| formula | space group | system | theory | result | experimental value |
|---|---|---|---|---|---|
| Pb5STe4 | C2/m | (010) surface, 4.5 Å film | r²SCAN | calculated minimum direct band gap 1.423 eV | - |
| Ag$_2$TeO$_3$ | P2$_1$/c, monoclinic | (001) slab, 7.2 Å film | HSE | calculated minimum direct band gap 3.446 eV | - |
| SnPdAg$_2$F$_8$ | P-1, triclinic | (110) slab, 7.5 Å film | HSEsol | calculated minimum direct band gap 3.037 eV | - |
| Rb2LiRhBr6 | P-3m1 | (11-20) surface, 10.9 Å film | HISS | calculated minimum direct band gap 3.479 eV | - |
| BaSbSe$_2$F | P2$_1$/c, monoclinic | - | r2SCAN+D3(BJ) | calculated minimum direct band gap 1.539 eV | - |
| CaRb$_2$Cl$_2$I$_2$ | I4/mmm, tetragonal | - | HSE | calculated minimum direct band gap 5.151 eV; directionally averaged hole effective mass (harmonic mean) 1.374 m_0 | - |
| VCuO$_3$ | Cm, monoclinic | (010) slab, 11.0 Å film | HSE | calculated minimum direct band gap 0.530 eV | - |
| AgZnInSe3 | Cm | (010) surface, 8.3 Å film | HSE | calculated minimum direct band gap 2.120 eV | - |
| CdLiCsO$_2$ | P-1, triclinic | (010) slab, 5.6 Å film | HSEsol | calculated minimum direct band gap 2.634 eV | - |
| SnSrS$_2$ | P2$_1$/m, monoclinic | (100) slab, 12.6 Å film | LDA | calculated minimum direct band gap 0.996 eV | - |
| Ga$_2$In$_2$BAs$_5$ | I-4m2, tetragonal | (100) slab, 7.9 Å film | TASK | calculated minimum direct band gap 0.888 eV | - |
| anatase-type ZrO$_2$ | - | - | r²SCAN | calculated minimum direct band gap 4.691 eV | ZrO2 (monoclinic, P21/c): smallest direct gap = 5.3 eV (electron energy loss spectroscopy) |